Simulation summary

Within DFT-PBEsol, PtFeCo3Ni3 in P4mm, #99 (remark: doubtful: it includes the strain energy of another functional's geometry) is found to have a ΔHf of -0.02 eV/atom.

Al2CS in R3m, #160 was studied in DFT-PBEsol, where its average electron effective mass equals 0.32 m0.

Sn3Ge8Si3 in Cm, #8 (+1.5% [001] uniaxial strain) was studied in SevenNet-0 (machine-learned potential), where its E(ε) − E(0) equals 0.725 meV/atom and its uniaxial tensile stress (negative in compression) equals 0.625 GPa.

Within SevenNet-0 (machine-learned potential), TaNbO5 in Pmm2, #25 (-1% (100) biaxial strain) is found to have an average volume per atom of 14.2 Å^3/atom.

A two-dimensional (2D) nanosheet of ZrNCl (biaxially strained in plane by -1.2%) was studied in DFT-PBEsol, where its average nearest-neighbour interatomic distance equals 2.276 Å, its out-of-plane distance between the outermost atoms equals 5.673 Å, its d_min(N–first shell) equals 2.119 Å and its longest N bond length in the first coordination shell equals 2.125 Å.

Within GFN1-xTB (tight binding), In5P2As2Sb in Imm2, #44 is found to have an average volume per atom of 28.5 Å^3/atom.

Within WC, a two-dimensional (2D) nanosheet of NbTe2 is found to have a WF of 5.15 eV.

Within DFT-PBEsol, SrMg2Al in P4/mmm, #123 (keeping the SrMg2Tl lattice) (remark: without LO-TO splitting) is found to have a highest-frequency Γ mode without LO–TO splitting of 230 cm^-1.

Within DFT (LDA), YReIr2Si2 in Cmmm, #65 (remark: doubtful) is found to have a DOS within ~0.2 eV of EF of 0.755 states/eV per atom.

Within DFT-PBEsol, B1 YN is found to have an average volume per atom of 14.3 Å^3/atom. In experiments on YN (Fm-3m), the volume is 14.50 Å³/atom (diffraction).

ordered CdTe0.75Se0.25 in P-43m, #215 (+3% (111) biaxial strain) was studied in DFT (LDA) (remark: without LO-TO splitting), where its highest-frequency Γ mode without LO–TO splitting equals 166 cm^-1.

InGaO3 in R-3c, #167 was studied in SevenNet-0 (machine-learned potential), where its lowest q = 0 optical phonon frequency ν_opt (minus sign if imaginary) equals -167.1 cm^-1.

Within DFT-PBEsol, zinc-blende CdS in F-43m (at 8 GPa) is found to have an average volume per atom of 22.4 Å^3/atom. As measured, CdS (F-43m) at ambient pressure has a volume of 24.81 Å³/atom (diffraction).

Ga3Zn in Pm-3m, #221 was studied in DFT-r2SCAN, where its DOS within ~0.2 eV of EF equals 0.297 states/eV per atom and its mean magnitude of the group velocity on the Fermi surface equals 16.50 10⁵ m/s.

Within DFT-PBE, MnFePtNi in Pmm2, #25 is found to have an average volume per atom of 13.2 Å^3/atom.

IrPtGe2 in Pmn2_1, #31 (P = 6 GPa) was studied in DFT (LDA), where its DOS within ~0.2 eV of EF equals 0.149 states/eV per atom.

Within DFT-PBEsol, RbTl2Bi in Fm-3m, #225 (keeping the KTl2Bi lattice) is found to have a lowest q = 0 optical phonon frequency ν_opt (minus sign if imaginary) of 61.92 cm^-1.

Cs6NiCdO2 in P-6m2, #187 was studied in DFT-PBE, where its net spin moment equals 0.01 μB per atom.

Within DFT-HSE06, ordered W0.5Mo0.5O3 in Pmc2_1, #26 (+1% [010] uniaxial strain) is found to have a theoretical smallest direct gap of 3.843 eV.

Within PBE+U, La3Ni5SiO14 in P3, #143 is found to have a ΔHf of -2.18 eV/atom.

Lu2Sc2Si3 in P-6m2, #187 was studied in DFT-PBEsol, where its density equals 5.085 g/cm3, its average nearest-neighbour interatomic distance equals 2.615 Å, its a-axis lattice constant equals 4.474 Å, its unit-cell edge length c equals 9.875 Å and its Lu-site bond length averaged over the 4 nearest neighbours equals 2.757 Å.

Within LAK, WTa3O8 in Pmmm, #47 (-1.6% [100] uniaxial strain) is found to have a DOS within ~0.4 eV of EF of 0.359 states/eV per atom.

Within MEAM (force field), Fe9Co7 in Pm-3m, #221 is found to have an average volume per atom of 11.7 Å^3/atom.

Within PBE+D3(BJ), Sn4C3Ge in P-43m, #215 is found to have a lowest q = 0 optical phonon frequency ν_opt (minus sign if imaginary) of 93.23 cm^-1.